First-principles data

[vdW-DF-C09] WAsI (Pm), -3% biaxial strain in the (001) plane: density of states within about 0.4 eV of the Fermi level = 0.497 states/eV per atom, energy relative to the unstrained cell = 23.51 meV/atom, mean in-plane stress, positive in tension = -5.975 GPa
[GGA-PBE] orthorhombic iron germanide (FeGe₂) (Fmmm, #69), sheared by +4.5% between the [100] and [001] axes: density of states within about 0.4 eV of the Fermi level = 0.467 states/eV per atom, largest spin moment on one atom = 1.451 μB, shear stress = 2.626 GPa [expt.: unstrained FeGe2 (I4/mcm): ordered moment = 1.2 μB (for Fe)]
[GGA-PBEsol] hexagonal zirconium aluminum carbide (Zr₄Al₃C₆) (P6₃/mmc, #194), -1% [112̄0] uniaxial strain: density of states within about 0.4 eV of the Fermi level = 0.098 states/eV per atom, energy relative to the unstrained cell = 1.499 meV/atom, uniaxial stress, positive in tension = -3.925 GPa
[GGA-PBEsol] tetragonal intermetallic Ti₂CrMoAl₁₂ (P4/mmm, #123), +1.5% [100] uniaxial strain: density of states within about 0.4 eV of the Fermi level = 0.425 states/eV per atom, spin polarisation near the Fermi level = 2.12 %, largest spin moment on one atom = 1.722 μB, energy relative to the unstrained cell = 1.505 meV/atom, uniaxial stress, positive in tension = 2.271 GPa
[optB88-vdW] monoclinic C5 Ge9 Si2 (Pm, #6): density of states within about 0.4 eV of the Fermi level = 0.291 states/eV per atom
[r2SCAN+D3(BJ)] VMo3Te2S6 (Pm), +0.8% uniaxial strain along [100]: density of states within about 0.4 eV of the Fermi level = 0.348 states/eV per atom, energy relative to the unstrained cell = 0.633 meV/atom, uniaxial stress, positive in tension = 1.287 GPa
[GGA-PBE] HfZrMo4N6 (P312), +0.5% biaxial strain in the (0001) plane: density of states within about 0.4 eV of the Fermi level = 0.324 states/eV per atom
[GGA-PBE] SnFeGe (Ima2), spins alternating (100) planes (remark: doubtful): density of states within about 0.4 eV of the Fermi level = 0.971 states/eV per atom
[GGA-PBEsol] orthorhombic zirconium cobalt silicide (ZrCo₇Si₈) (Pmmm, #47): density of states within about 0.4 eV of the Fermi level = 0.575 states/eV per atom, spin polarisation near the Fermi level = -3.44 %, largest spin moment on one atom = 0.382 μB
[GGA-PBEsol] monoclinic C2 Hf3 N4 Nb3 (Cm, #8): density of states within about 0.4 eV of the Fermi level = 0.330 states/eV per atom, energy relative to the C2/m order with 50% unlike pairs = -2.355 meV/atom
[r²SCAN] monoclinic molybdenum tantalum oxide (MoTa₃O₈) (Cm, #8), under 6 GPa pressure: density of states within about 0.4 eV of the Fermi level = 0.211 states/eV per atom
[WC] hexagonal intermetallic Co₂Al₅ (P6₃/mmc, #194), biaxially strained by +0.8% in the (0001) plane: density of states within about 0.4 eV of the Fermi level = 0.276 states/eV per atom
[rSCAN] monoclinic titanium tantalum niobium nitride (TiTaNbN₃) (C2/c, #15): density of states within about 0.4 eV of the Fermi level = 0.350 states/eV per atom
[GGA-PBE] cubic intermetallic MnZn₄ (Im3̄m, #229) (remark: not the ground state; doubtful): density of states within about 0.4 eV of the Fermi level = 0.752 states/eV per atom
[GGA-PBE] orthorhombic niobium tungsten molybdenum sulfide (NbW₂MoS₈) (Pmm2, #25), biaxially strained by -2% in the (010) plane (remark: doubtful): density of states within about 0.4 eV of the Fermi level = 0.237 states/eV per atom
[r²SCAN] orthorhombic intermetallic Lu₄CoSn₈ (Pmm2, #25), biaxially strained by +1% in the (001) plane: density of states within about 0.4 eV of the Fermi level = 0.472 states/eV per atom, energy relative to the unstrained cell = 1.642 meV/atom, mean in-plane stress, positive in tension = 1.258 GPa
[GGA-PBE] monoclinic hafnium zirconium rhenium silicide (HfZrRe₂Si₂) (Pm, #6): density of states within about 0.4 eV of the Fermi level = 0.262 states/eV per atom, energy relative to the Amm2 order = -0.241 meV/atom
[rSCAN] trigonal intermetallic NiMoAl₁₀ (P312, #149), -1.5% equibiaxial strain in (0001), other strain components zero: density of states within about 0.4 eV of the Fermi level = 0.466 states/eV per atom
[r²SCAN] rhombohedral intermetallic Y₃Pd₄ (R3̄, #148): density of states within about 0.4 eV of the Fermi level = 0.483 states/eV per atom
[GGA-PBE] trigonal C1 N1 Ti1 W1 (P3, #143): density of states within about 0.4 eV of the Fermi level = 0.356 states/eV per atom
[optB88-vdW] trigonal silver mercury indium sulfide (Ag₂HgIn₂S₅) (P3m1, #156) (remark: doubtful): density of states within about 0.4 eV of the Fermi level = 0.384 states/eV per atom
[r2SCAN+D3(BJ)] triclinic tantalum niobium tungsten sulfide (TaNbW₂S₈) (P1, #1), biaxially strained by -2% in the (100) plane (remark: doubtful: the average over energy may be far from the value at the Fermi level itself, and can even change the other way): density of states within about 0.4 eV of the Fermi level = 0.392 states/eV per atom
[GGA-PBE] orthorhombic intermetallic RuCuAl₂ (Cmmm, #65), fixed CoCuAl₂ cell: density of states within about 0.4 eV of the Fermi level = 0.503 states/eV per atom
[GGA-PBE] WMoN2 (P3m1), +1% biaxial strain in the (0001) plane: density of states within about 0.4 eV of the Fermi level = 0.393 states/eV per atom, energy relative to the unstrained cell = 3.836 meV/atom, mean in-plane stress, positive in tension = 5.696 GPa
[GGA-PBEsol] Si7C3Ge4 (Imm2), at 2.5 GPa: density of states within about 0.4 eV of the Fermi level = 0.125 states/eV per atom
[LDA] orthorhombic niobium zinc aluminum silicide (Nb₄Zn₃Al₆Si₃) (Pmm2, #25), fixed Nb₄Zn₃Ga₆Si₃ cell: density of states within about 0.4 eV of the Fermi level = 0.278 states/eV per atom
[LDA] hexagonal titanium molybdenum sulfide (TiMo₃S₈) (P6̄m2, #187): density of states within about 0.4 eV of the Fermi level = 0.140 states/eV per atom
[LAK] orthorhombic intermetallic Y₂CoZn₄Pb₄ (Pmm2, #25): density of states within about 0.4 eV of the Fermi level = 0.447 states/eV per atom
[r2SCAN+SOC] tetragonal lead zirconium telluride (Pb₃Zr₂Te₇) (I4/mmm, #139): density of states within about 0.4 eV of the Fermi level = 0.408 states/eV per atom
[revPBE] Fe3C (Pnma), -2.4% biaxial strain in the (001) plane: density of states within about 0.4 eV of the Fermi level = 0.838 states/eV per atom, spin polarisation near the Fermi level = -13.01 %, largest spin moment on one atom = 1.887 μB
[PBE+D3(BJ)] trigonal Br1 N1 Ta1 (P3̄m1, #164), +4.5% equibiaxial strain in (0001), other strain components zero: density of states within about 0.4 eV of the Fermi level = 0.560 states/eV per atom, energy relative to the unstrained cell = 67.63 meV/atom, mean in-plane stress, positive in tension = 12.58 GPa
[PBE+D2] Sn7Si5 (P3m1), at 1.5 GPa: density of states within about 0.4 eV of the Fermi level = 0.195 states/eV per atom